Calculated properties

Q: What does GGA-PBEsol give for Cu₃Ge (No. 187)?
A: The lattice constant a is 2.693 Å and the lattice constant c is 8.191 Å.

Task: estimate the GGA-PBEsol result for a Fe_Ga center in In₂GaP₂Sb (No. 156) (1 in every 4 substituted).
Answer: lattice constant a 4.125 Å, lattice constant c 10.48 Å, mean distance from the doped site to its 4 nearest neighbours 2.338 Å and change in volume per atom -2.358 %

Task: estimate the GGA-PBE result for K₂As₂SnS₆ (No. 147).
Answer: lattice constant a 6.783 Å and lattice constant c 7.407 Å
Experiment gives K2As2SnS6 (P-3) a = 6.717, c = 7.204 Å (single crystal, single-crystal X-ray diffraction).

Q: What does GGA-PBEsol give for Ge substituting for As (site 2 of 3) in In3Ga2AlAs6 (P-4m2) (1 in 12)?
A: The lattice constant a is 4.124 Å, the lattice constant c is 17.92 Å, the mean distance from the doped site to its 4 nearest neighbours is 2.533 Å and the change in volume per atom is 0.066 %.

Task: estimate the r²SCAN result for a B_C center (next to 4 V and 2 W) in WVC₂ (No. 25) (with 6.25% boron).
Answer: lattice constant a 2.779 Å, lattice constant b 2.874 Å, lattice constant c 4.983 Å, mean distance from the doped site to its 6 nearest neighbours 2.203 Å and change in volume per atom 0.632 %

Q: What does GGA-PBEsol give for In₂Bi (No. 194)?
A: The lattice constant a is 5.403 Å and the lattice constant c is 6.606 Å.
In the lab, it shows a = 5.496, c = 6.579 Å (C7).

Task: estimate the GGA-PBE result for a Cu_Cr center in Z phase (NbCrN) (doped with 25% copper and biaxially strained by -1.2% in the (001) plane).
Answer: lattice constant a 2.986 Å, lattice constant c 7.498 Å, mean distance from the doped site to its nearest neighbour 2.220 Å and change in volume per atom 1.136 %

Task: estimate the GGA-PBEsol result for TiSn3S4Te4 (R3m).
Answer: lattice constant a 7.819 Å and lattice constant c 18.78 Å